Computed values

## AuLiCuPSe4 (I-4), under uniaxial strain of +1% in the [001] direction
DFT (r2SCAN) results
cell volume per atom: 22.3 Å³/atom

## Mg2SiGeP4 (I-4)
SG4 results
second-order elastic constant C13: 63.75 GPa
second-order elastic constant C33: 74.59 GPa
second-order elastic constant C44: 45.94 GPa
Poisson's ratio (Hill): 0.324
longitudinal wave velocity of the polycrystalline aggregate: 6.445 km/s
polycrystalline transverse sound velocity: 3.288 km/s

## barium zirconium oxide (BaZrO3) (P63/mmc)
hybrid DFT (HSE06) results
ΔHf: -3.36 eV/atom
measured: BaZrO3 (Pm-3m): formation enthalpy -1779.5 kJ/mol (298 K)

## tetragonal monostrontium ruthenate (I4/mcm)
hybrid DFT (HSE06) results
cell volume per atom: 11.9 Å³/atom
measured: SrRuO3 (Pnma): volume 12.08 Å³/atom (diffraction)

## AgAl2Te3I (Cm)
OFR2 results
calculated Eg^dir: 1.399 eV

## K2RbSc3Se6 (Cm)
DFT (r2SCAN) results
theoretical density: 3.991 g/cc
avg. NN distance rNN: 2.870 Å
a: 6.910 Å
b-axis length: 11.97 Å
cell length c: 8.106 Å
conventional unit-cell parameter β: 106.5 deg

## Lu6TaO12 (R-3)
MACE-MPA-0 (machine-learned potential) results
ΔHf: -3.64 eV/atom

## AgIn3As2S2 (P-4m2)
DFT (r2SCAN) results
cell volume per atom: 26.5 Å³/atom